[derived from diffusion Monte Carlo on cohesion (with LDA's fixed nodes, against r2SCAN+rVV10)] triclinic Cl1 F1 O2 (P1, triclinic): lowering of the cohesive energy by diffusion Monte Carlo = 0.31 eV per atom
[r2SCAN+rVV10] triclinic F33 Li25 Na8 (P1̄, triclinic): density = 2.66 g/cm³, energy above competing phases = 53 meV/atom, cohesive energy = 4.29 eV/atom
[r2SCAN+rVV10] cubic Cs2 Fe1 H6 Ni1 (Fm3̄m, cubic): density = 4.40 g/cm³, energy above competing phases = 389 meV/atom, cohesive energy = 2.40 eV/atom, states at Fermi level = 0.26 per eV per atom
[r2SCAN] cubic Mn4 Sb1 V3 (Im3̄m, cubic): calculated band gap = 0.00 eV
[a test of r2SCAN+U+rVV10's magnetic order (no splitting calculated)] orthorhombic Cl4 Co1 Cr1 (P2₁2₁2, orthorhombic): mean altermagnetic splitting in HSE06 = 0.000 eV
[PBE] monoclinic Cs2 Si1 Te3 (C2/m, monoclinic): volume = 49.8 Å³ per atom
[PBE] rhombohedral B1 Be2 F1 O3 (R3̄c, rhombohedral): net moment = 0.00 μB per atom
[r2SCAN] Cs2PdIrO4 (C2/m): net moment = 0.00 μB per atom
[r2SCAN] triclinic Cu1 F9 Li7 (P1, triclinic): energy above competing phases = 39 meV/atom
[r2SCAN] tetragonal Ac1 Ag1 As2 (P4/nmm, tetragonal): density = 8.26 g/cm³, cohesive energy = 3.91 eV/atom, states at Fermi level = 0.222 per eV per atom
[PBE] cubic Sc1 W2 (Fd3̄m, cubic): density = 12.28 g/cm³, energy above competing phases = 49 meV/atom, cohesive energy = 6.92 eV/atom, states at Fermi level = 1.09 per eV per atom
[r2SCAN] LiNbO3-type FeInO₃: density = 6.43 g/cm³, energy above competing phases = 48 meV/atom, cohesive energy = 4.84 eV/atom
[r2SCAN] cubic Au1 Cd4 (Im3̄m, cubic): density = 8.55 g/cm³, energy above competing phases = 106 meV/atom, cohesive energy = 1.57 eV/atom, states at Fermi level = 0.59 per eV per atom
[PBE+U] LaMnO3 (Pnma): net moment = 0.80 μB per atom
[PBE] rhombohedral Bi2 O9 Si3 (R3, rhombohedral): density = 4.19 g/cm³, energy above competing phases = 83 meV/atom, cohesive energy = 5.52 eV/atom
[r2SCAN] hexagonal Cu3 Pt2 Sr1 (P6/mmm, hexagonal): shear modulus = 51 GPa, Young's modulus = 134 GPa
[PBE] Mn2Be17 (R-3m): largest atomic moment = 2.45 μB, magnetisation = 0.33 T, size of the spin polarisation at Fermi level = 28 %, lead of parallel spins over the best other order = 64 meV per magnetic atom
[r2SCAN] Ca4Cu3Zn2P5 (P63/mmc), (0001) surface: surface energy = 0.58 J/m²
[r2SCAN+rVV10] monoclinic Mo2 Na1 O4 (P2₁/m, monoclinic): shear modulus = 51.7 GPa, Young's modulus = 134 GPa
[r2SCAN+rVV10] cubic As1 Cl6 Cs2 In1 (Fm3̄m, cubic), gap: own, wavelength: 589, thickness: 500: calculated height of the onset of absorption above the band gap = 0.12 eV, calculated Kane energy of the transition across the least direct gap = 9.71 eV, spread of the onset of absorption between polarisations = 0.00 eV, absorption coefficient at 589 nm = 31.31 per μm, limiting solar efficiency of a film 500 nm thick = 2.4 %, refractive index at 589 nm = 2.57
[r2SCAN+U fit to orders] rhombohedral Mn2 Ni1 O6 W1 (R3, rhombohedral), transition: Néel: Curie-Weiss temperature by the fit to orders = -137 K
[r2SCAN] trigonal Al1 Ni2 Zn1 (P3̄m1, trigonal): bulk modulus = 173 GPa
[HSE06] BaLaBr5 (P21/m): calculated band gap = 4.15 eV
[HSE06] tetragonal Be1 Na1 O4 P1 (I4̄, tetragonal): volume = 11.2 Å³ per atom [measured: Be1 Na1 O4 P1 (P21/c): volume 10.65 Å³/atom (diffraction)]